Computed values

Calculations on CaSeO2 (space group P1) with optB86b-vdW yield a formation enthalpy of -1.98 eV per atom.

With r²SCAN+rVV10, we obtain for BiSeBr (space group Pnma) a mass density of 6.73 g/cm3, an E_compound − E_competing phases of 25 meV atom⁻¹ and an atomisation energy per atom of 2.85 eV per atom. Experimentally, it has a density of 6.94 g/cm³ (298 K, X-ray).

Calculations on Na2PdSb2 (space group Cmcm) with r²SCAN+rVV10 yield a mass density of 5.03 g/cm3, an E_compound − E_competing phases of 40 meV atom⁻¹ and an atomisation energy per atom of 2.91 eV per atom.

With DFT-r2SCAN, we obtain for RbNaSiO3 (space group Cmce) a mass density of 3.02 g/cm3, an E_compound − E_competing phases of 64 meV atom⁻¹ and an atomisation energy per atom of 4.96 eV per atom.

With PBEsol with the coupling to phonons, we obtain for fluorite-type PtSn2 a linear specific heat coefficient of 3.16 mJ/(mol K²).

Calculations on Zr4C2S3 (space group R3m) with DFT-r2SCAN yield a mean atomic volume of 17.4 Å3/atom.

Calculations on NaLi2NbSe4 (space group C2) with a switching path (energies and Berry phases in r²SCAN+rVV10) yield an ideal polarisation reversal field of 26.7 MV/cm.

Calculations on Y2MgAu2 (space group P4/mbm) with DFT-PBE yield a total magnetic moment per atom of 0.00 μ_B/atom.

Calculations on Na2Sr2Hg (space group P4/nmm) with DFT-r2SCAN yield a lowest plasma energy ħω_p over all polarisations of 3.54 eV, a flat-surface solar absorptance of 24 %, a plasmonic figure of merit −ε′/ε″ at 633 nm of 1.96, a R(633 nm) of 77 %, a T_vis (daylight, 10 nm thick film) of 65 % and a reflectance difference between polarizations at 633 nm of 2 points.

Calculations on (ClO2)PF6 (space group Cmm2) with r²SCAN+rVV10 yield a mass density of 2.79 g/cm3, an E_compound − E_competing phases of 6 meV atom⁻¹ and an atomisation energy per atom of 3.42 eV per atom.

With DFT-PBEsol, we obtain for NaZrReH6 (space group F-43m) a temperature coefficient of the bandgap dE_g/dT around 300 K, excluding thermal expansion of -0.952 meV/K, an electronic dielectric constant calculated with PBEsol of 9.4, an ε0 (PBEsol) of 21.6 and a ⟨ħω⟩ of the polar modes (PBEsol) of 33 meV.

With r²SCAN+rVV10, we obtain for Cs3RbKI5 (space group P4mm) a total magnetic moment per atom of 0.00 μ_B/atom.

Calculations on RbSbS2 (space group C2/c) (gap: HSE06, wavelength: 589, thickness: 500) with r²SCAN with independent particles and HSE06's gap, at 589 nm yield a real part of the refractive index at 589 nm (provided the direct gap exceeds the photon energy) of 2.45 and a Δn at 589 nm (for hν < direct Eg) of 0.766.

Calculations on β-HgS (space group F-43m) with DFT-HSE06 yield a calculated E_gap of 0.36 eV. Experiment gives HgS (F-43m) an optical gap of 0.54 eV (film, absorption edge from transmission and reflection).

Calculations on CaNi2Ge2 (space group I4/mmm) with r²SCAN, for the best-conducting or the mean polarisation yield an energy of the lowest-lying plasmon mode for the most conducting or the mean polarization of 16.02 eV.

Calculations on BaRu2P2 (space group I4/mmm) with anisotropic Eliashberg theory in PBEsol yield an anisotropic Eliashberg Tc of 0.0 K.